Simulation summary

| Crystal | Symmetry | experiment | Method | Static εr |
|---|---|---|---|---|
| AlPO₄ | No. 9 | AlPO4 (phase not stated): static permittivity = 3 (microwave dielectric ceramic) | r2SCAN+rVV10 | 3.7 |
| K₂NbO₃(OH) | No. 7 | - | r2SCAN meta-GGA | 20.5 |
| NdTaO₄ | No. 36 | NdTaO4 (M-type fergusonite, I2/a, C2/c): static permittivity = 18.7 (ceramic, 300 K, infrared reflectivity fit) | r2SCAN meta-GGA | 45.7 |
| AuSiP | No. 186 | - | r2SCAN+rVV10 | 12.9 |